DFT results

1. tetragonal InCuPd₂ (I4/mmm): PBEsol density of states within about 0.2 eV of the Fermi energy 0.247 states/eV per atom, ⟨v_F⟩ 10.20 10⁵ m/s, Voigt–Reuss–Hill shear modulus 53.27 GPa, isotropic Young's modulus in the Voigt–Reuss–Hill (VRH) scheme 144.2 GPa, stiffness matrix element C11 210.1 GPa, stiffness matrix element C12 130.8 GPa
2. Ti2Ag (I4/mmm), +2% uniaxial strain along [100], other dimensions held: GAM (remark: without LO-TO splitting) highest-frequency Γ mode without LO–TO splitting 300 cm^-1
3. delta-GaSe: LDA computed smallest direct gap 0.805 eV [measured: GaSe (P63mc): band gap 2.3 eV (film, 3 layers, 77 K, scanning tunnelling spectroscopy)]
4. rhombohedral ordered ZnSe₀.₂₅Te₀.₇₅ (R3m): HISS computed smallest direct gap 1.953 eV, orientationally averaged effective hole mass (harmonic average) 0.267 m_0
5. tetragonal Al₂Mo₂Ti (P4/mbm): HSE06 (remark: without LO-TO splitting) highest-frequency Γ mode without LO–TO splitting 529 cm^-1
6. monoclinic CrMnTaS₆ (Cm): r2SCAN+rVV10 density ρ 4.648 g/cc, mean nearest-neighbor separation 2.352 Å, a 12.95 Å, unit-cell edge length b 3.415 Å, c 8.098 Å, conventional unit-cell parameter β 106.7 deg
7. tetragonal ordered Mo₂Si₀.₅Ge₀.₅ (I422): SCAN average volume per atom 14.7 Å3/atom
8. orthorhombic Pt₂Fe (Immm): PBEsol net magnetization 1.15 μB per atom
9. FeIr7 (Fm-3m): SCAN (remark: not the ground state; doubtful: it includes the strain energy of another functional's geometry) heat of formation -0.05 eV atom⁻¹
10. Li4Sr3Ge2N6 (C2/m): r2SCAN heat of formation -0.73 eV atom⁻¹
11. zinc-blende AlN, uniaxial strain ∥ [001]: +4.5%, transverse dimensions constant: PBEsol E(ε) − E(0) 18.63 meV/atom, uniaxial normal stress (compression negative) 12.69 GPa
12. CaY2O4 (Cmcm): vdW-DF-cx heat of formation -3.71 eV atom⁻¹
13. cubic InAgCsFrCl₆ (F4̄3m): r2SCAN density ρ 4.476 g/cc, mean nearest-neighbor separation 2.799 Å, a 10.55 Å, average distance between Fr and its 12 nearest neighbours 3.731 Å, average distance between Cs and its 12 nearest neighbours 3.731 Å
14. monoclinic ZrHfS₃Se (Pm), +2% [001] uniaxial strain: rVV10 (remark: without LO-TO splitting) highest-frequency Γ mode without LO–TO splitting 302 cm^-1
15. tetragonal MoLiRbO₄ (I4̄): PET-OMat-S+D3(BJ) (machine-learned potential) Voigt–Reuss–Hill shear modulus 12.25 GPa, isotropic Young's modulus in the Voigt–Reuss–Hill (VRH) scheme 31.13 GPa, stiffness matrix element C11 51.73 GPa, stiffness matrix element C12 16.43 GPa, stiffness matrix element C13 12.57 GPa, stiffness matrix element C33 27.77 GPa
16. orthorhombic Zr₂InScC₄ (Cmmm): PBEsol average volume per atom 12.9 Å3/atom